DFT results

At the PBEsol level, Zn6S5Se [P3m1] (-2% biaxial strain in the (0001) plane) shows a hole eff. mass (directional harmonic avg.) of 0.397 m_0, an energy relative to the unstrained structure of 8.888 meV/atom and a direction-averaged in-plane stress σ_ip (positive for tension) of -3.255 GPa.
At the PBE level, CsRbCl2 [P4/mmm] shows an atomic volume of 34.6 Å^3/atom.
According to PBE, cubic LiPd2Mg [Fm-3m] has an atomic volume of 14.8 Å^3/atom.
According to PBE, tetragonal MgO [P42/mnm] (uniaxially strained by -2% along [001]) has a hole eff. mass (directional harmonic avg.) of 2.080 m_0, an energy relative to the unstrained structure of 2.179 meV/atom and a σ (uniaxial, tension positive) of -2.721 GPa.
According to HSE06@PBE, orthorhombic Ta2O5 [Cmmm] (biaxially strained by -3.6% in the (001) plane, cell otherwise fixed) has a calculated minimum direct band gap of 4.477 eV. In experiments on unstrained Ta2O5 (Amm2), the band gap is 4.0 eV (powder, diffuse reflectance).
At the PBEsol level, CoPd3Si8 [Cmmm] (on the lattice of CoNi3Si8) shows a density of electronic states g(E) within roughly 0.4 eV on either side of the Fermi level of 0.152 states/eV per atom.
At the r2SCAN+rVV10 level, orthorhombic AlB7N8 [Fmm2] (remark: doubtful) shows a hole eff. mass (directional harmonic avg.) of 1.297 m_0.
According to rigid-ion Morse (force field), A-type Sc2O3 has an energy relative to the R-3c phase of 259.3 meV/atom.
According to PBEsol+D3(BJ), Al5SbAs4 [R3m] has an enthalpy of formation of -0.30 eV per atom.
According to PBEsol, trigonal SnSi4C5 [P3m1] has an elastic stiffness c13 of 61.78 GPa, an elastic stiffness c33 of 487.6 GPa, an elastic stiffness c44 of 123.3 GPa, a Poisson's ratio ν_H in the Hill approximation of 0.195, a Vickers hardness H_V from an empirical formula of 22.85 GPa and a longitudinal wave velocity of the polycrystalline aggregate of 9.708 km s⁻¹.
At the HSE06@PBE level, orthorhombic GaAlO3 [Pmn21] ((001) biaxial strain, ε = +1%) shows a calculated minimum direct band gap of 4.309 eV. In the lab, GaAlO3 (alloy, R-3c) shows a band gap of 6.45 eV (film, XPS energy-loss onset).
According to r2SCAN+D3(BJ), Ga3InP4 [Cm] has a calculated energy band gap of 1.32 eV.
At the HSE06 level, monoclinic Sb8Te3Se9 [Pm] (uniaxially strained by -0.5% along [010]) shows a calculated energy band gap of 0.87 eV.
According to PBE+U, triclinic Sr4MgV3O12 [P1] has an atomic volume of 12.2 Å^3/atom.
According to PBE, tetragonal Mn5Co4Ni [P4/mmm] has a net magnetization of 2.07 Bohr magnetons per atom.
According to PBE, trigonal Al3As2Sb [P3m1] (biaxially strained by -4.5% in the (11-20) plane, cell otherwise fixed) has a frequency of the lowest Γ-point optical mode (negative values denote imaginary frequencies) of 41.29 cm^-1.
At the PET-OMat-S (machine-learned potential) level, trigonal Co2OTe [P3m1] (remark: doubtful: it relaxed to a cell whose proportions differ from the given one's by over 8%) shows an elastic stiffness c44 of 19.08 GPa, a Poisson's ratio ν_H in the Hill approximation of 0.380, a longitudinal wave velocity of the polycrystalline aggregate of 3.732 km s⁻¹, a shear sound speed (polycrystalline) of 1.639 km s⁻¹ and a Debye characteristic temperature from elastic data of 212.9 K.
At the r2SCAN+D3(BJ)-ATM level, Al2Ga4P3As3 [P1] (-3% uniaxial strain along [010], other dimensions held) shows a calculated energy band gap of 1.37 eV.
According to r2SCAN, orthorhombic TlGaSTe [Fmmm] has a density ρ of 6.592 g/cm^3, a mean NN distance of 2.841 Å, a lattice parameter along the a axis of 7.164 Å, a lattice constant b of 10.56 Å, a unit-cell edge length c of 11.56 Å and an average nearest-neighbor distance at the 4-coordinate Tl site of 2.757 Å.
At the PBEsol level, cubic Ta [Im-3m] shows an atomic volume of 17.7 Å^3/atom. Measurements on it find a volume of 18.01 Å³/atom (diffraction).
At the HSEsol level, a sheet of WMoS4 (+2.25% biaxial strain in its plane) shows a CBM depth below vacuum of 4.28 eV.
At the PBEsol level, orthorhombic HfWTi2O8 [Pmmm] ((001) biaxial strain, ε = +1.6%) shows an atomic volume of 11.4 Å^3/atom.
At the PET-MAD-S 1.6 (machine-learned potential) level, tetragonal WMoO6 [P4mm] shows a frequency of the lowest Γ-point optical mode (negative values denote imaginary frequencies) of -178.3 cm^-1.
At the r2SCAN level, rocksalt AlSb [Fm-3m] shows a density of electronic states g(E) within roughly 0.4 eV on either side of the Fermi level of 0.492 states/eV per atom.